Calculated properties

| Formula | Symmetry | Case | Functional | Result | expt. |
|---|---|---|---|---|---|
| pyrite-type PdS2 | Pa-3 | - | GGA-PBE | volume 17.6 Å³ per atom | PdS2 (Pbca): volume 18.99 Å³/atom (diffraction) |
| tetragonal Ta-Mo-Cu-Al compound TaMoCuAl₅ | P4/mmm, tetragonal | - | r²SCAN | volume 15.0 Å³ per atom | - |
| trigonal Ge₂SiC | P3m1, trigonal | at 0.5 gigapascals | r2SCAN+rVV10 | density of states within about 0.2 eV of the Fermi level 0.373 states/eV per atom; mean Fermi velocity 6.895 10⁵ m/s | - |
| rhombohedral potassium platinum palladium fluoride (K₄PtPdF₁₂) | R-3m, rhombohedral | - | PET-MAD-S 1.6 (machine-learned potential) | volume 15.4 Å³ per atom | - |
| monoclinic Hf-Ti compound HfTi₂ | C2/m, monoclinic | under uniaxial strain of +1.2% in the [001] direction | GGA-PBE | density of states within about 0.2 eV of the Fermi level 1.100 states/eV per atom; energy relative to the unstrained cell 0.911 meV/atom; uniaxial stress, positive in tension 1.372 GPa | - |
| TiSiS2 | Pmm2 | - | LDA | volume 16.2 Å³ per atom | - |
| rhombohedral LiBTe₂ | R3m, rhombohedral | - | GGA-PBE | density of states within about 0.2 eV of the Fermi level 0.303 states/eV per atom; mean Fermi velocity 3.374 10⁵ m/s | - |
| monoclinic ordered Hf₀.₅Zr₀.₅O₂ | P2₁/m, monoclinic | ε_biax = +2% in the (001) plane | GGA-PBEsol | mean electron mass 0.87 electron masses | - |